Computed values

Si2GeSn (R3m) by SevenNet-l3i5 (machine-learned potential) → E<sub>f</sub> 0.08 eV atom⁻¹
β-BiI, uniaxial strain ∥ [100]: +1% by PET-OMat-S+D3(BJ) (machine-learned potential) → total energy per atom referenced to zero strain 0.163 meV atom⁻¹, uniaxial stress (tension positive) 0.132 GPa
NaCl-type MnTe by DFT (LDA) (remark: not the ground state; without LO-TO splitting) → highest optical phonon frequency at Γ 177 cm^-1 [experiment: MnTe (F-43m): highest zone-centre phonon 190 cm⁻¹ (film, 17 K, Raman scattering)]
NiPt (R-3m), spin-unpolarized by SCAN (remark: doubtful: it includes the strain energy of another functional's geometry) → total energy relative to the FM-initialised calculation 164.4 meV per Ni atom
KLaZr<sub>2</sub>O<sub>6</sub> (P4/mmm) by MACE-MPA-0 (machine-learned potential) → c<sub>44</sub> 61.67 GPa, VRH Poisson's ratio 0.292, polycrystalline P-wave velocity 7.196 km s⁻¹, polycrystalline transverse sound velocity 3.902 km s⁻¹, Debye temperature from elastic constants 531.0 K
SnSi<sub>5</sub>C<sub>6</sub> (P3m1) by DFT-PBEsol → hole eff. mass (directional harmonic avg.) 0.598 mₑ, Hill-averaged shear modulus G<sub>H</sub> 156.9 GPa, aggregate Young's modulus Y (VRH) 373.8 GPa, c<sub>11</sub> 428.2 GPa, c<sub>12</sub> 106.1 GPa
CaMgPCl (R3m) by PBE+D3(BJ) → E<sub>f</sub> -1.47 eV atom⁻¹
MoSi2-type Au2Al (I4/mmm), -2% uniaxial strain along [001] by EAM (force field) → total energy per atom referenced to zero strain 0.974 meV atom⁻¹, uniaxial stress (tension positive) -1.004 GPa